Calculated properties

At the HSE06@PBE level, a nitrogen-for-oxygen substitution (NO) (4-fold site) in monoclinic hafnium oxide (space group P2₁/c, #14) (12.5% N doping) shows a theoretical maximum bandgap in the neighbourhood of the Fermi energy of 2.937 eV, a theoretical HOMO-LUMO gap of 1.516 eV, a total spin moment per cell of 1 Bohr magnetons and a highest spin magnetic moment among all atomic sites of 0.242 Bohr magnetons. Measurements on undoped HfO2 (monoclinic, P21/c) find a band gap of 5.31 eV (powder, 300 K, diffuse reflectance).
According to MACE-MPA-0 (machine-learned potential), rutile-type silica has a mean atomic volume of 8 Å3/atom. Experiment gives it a volume of 7.75 Å³/atom (diffraction).
At the DFT-PBE level, the neutral selenium vacancy (VSe) (next to 3 Sn) in a sheet of HfSn₂S₄Se₂ (supercell of 27 atoms) shows a thickness excluding van der Waals radii of 3.535 Å, a mean outward relaxation of the nearest neighbours around the defect of 0.201 Å and a maximum host-atom displacement of 0.531 Å.
According to PBEsol+D3(BJ), a MgZnSe₂(11-20) slab (space group R3m, #160) (slab thickness = 8.2 Å) has a valence band maximum below the vacuum level of 6.0 eV.
According to r²SCAN+D4, a free-standing 2D crystal of Sb₂SeTe₂ (space group R3m, #160) (layer count 1) (remark: doubtful) has an electron affinity (EA) of 4.1 eV.
According to WC, TaNb₂Sb (space group Ama2, #40) has a theoretical band gap Eg of 0.0 eV.
At the DFT-PBE level, the (11-20) face of GaSe (gallium selenide) (space group P6₃/mmc, #194) (slab thickness = 3.8 Å) shows an average nearest-neighbour interatomic distance of 2.643 Å, a film thickness (nucleus to nucleus) of 2.334 Å and a smallest interatomic separation of 2.643 Å.
At the DFT-PBE level, VW₂Ge₆ (space group C2/m, #12) shows a DOS within ~0.4 eV of EF of 0.361 states/eV per atom.
At the DFT-PBEsol level, a CoPdSi₂(001) slab (space group P2₁, #4) (slab thickness = 4.6 Å) shows a surface energy γ of 1.2 J/m².
According to rev-vdW-DF2, a free-standing 2D crystal of 3R-molybdenum ditelluride (thickness of 3 layers) has an average nearest-neighbour interatomic distance of 2.730 Å, a thickness excluding van der Waals radii of 17.71 Å and an average interlayer distance d of 7.045 Å.
According to DFT-PBEsol, a film, in (100) orientation, of MoSi₂ (molybdenum disilicide) (about 8 Å thick, with niobium in place of the outermost molybdenum) has a DOS within ~0.2 eV of EF of 0.570 states/eV per atom, a spin polarisation in the vicinity of the Fermi level of -6.61 % and a highest spin magnetic moment among all atomic sites of 0.189 Bohr magnetons.
At the rev-vdW-DF2 level, SnGe3 (space group P-4m2) shows a DOS within ~0.4 eV of EF of 0.071 states/eV per atom.
According to vdW-DF-C09, Sr₂TiSnO₆ (space group P4/mmm, #123) (remark: doubtful) has a direction-averaged hole mass mh (harmonic mean) of 1.121 mₑ.
At the SevenNet-0 (machine-learned potential) level, Ti₂HfCN₂ (space group Imm2, #44) shows a lowest zone-centre optic mode frequency (negative when imaginary) of 127.1 1/cm.
At the vdW-DF-C09 level, a MnP-type nickel monosilicide(001) slab (slab thickness = 8.4 Å) shows a work function of 4.4 eV. Experiment gives NiSi (Pnma) a work function of 4.7 eV.
According to hybrid DFT (HSE06), a free-standing 2D crystal of SiAs (silicon arsenide) has a theoretical band gap Eg of 2.3 eV.